compound & symmetry & case & experiment & method & result \\
\hline
Ag$_2$GeS$_3$ & No. 36 & - & - & r²SCAN+rVV10 & bulk modulus 58 GPa \\
BaO6 & Ccce & - & - & r²SCAN+rVV10 & formation energy -0.8 eV per atom \\
Lu2(CN2)3 & P6322 & - & - & DFT-r2SCAN & density 4.69 g/cm³; energy above competing phases -155 meV/atom; cohesive energy 6.39 eV/atom \\
LiNb5O8 & P21/c & - & - & DFT-r2SCAN & shear modulus 49 GPa; Young's modulus 130 GPa \\
Cs$_6$RbSiAs$_7$S$_{15}$ & No. 1 & - & - & DFT-HSE06 & theoretical band gap 2.5 eV \\
K2Ca4Si8O21 & P-1 & - & volume = 13.75 Å³/atom (298 K, diffraction) & DFT-r2SCAN & volume 14 Å³ per atom \\
Ba$_2$N (dibarium nitride) & No. 186 & - & - & optB86b-vdW & formation energy -0.6 eV per atom \\
Ce2Y2UO10 & R-3m & (01-15) surface & - & DFT-r2SCAN & surface energy 0.9 J/m² \\
Ni3Ga2Ge & P63/mmc & - & - & DFT-r2SCAN & density 7.77 g/cm³; energy above competing phases -11 meV/atom; cohesive energy 4.29 eV/atom; states at Fermi level 0.51 per eV per atom \\
NiTa$_3$S$_6$ & No. 182 & - & - & DFT-r2SCAN & largest atomic moment 1.19 μB; magnetisation 0.00 T; size of the spin polarisation at Fermi level 0.00 %; lead of parallel spins over the best other order -14 meV per magnetic atom \\
Li$_7$AgGa$_8$Te$_{16}$ (101) & No. 81 & - & - & DFT-r2SCAN & surface energy 0.5 J/m² \\
HfSiO$_4$ (hafnium silicate) & No. 141 & - & HfSiO4 (amorphous): band gap = 6.0 eV & DFT-HSE06 & theoretical band gap 7.2 eV \\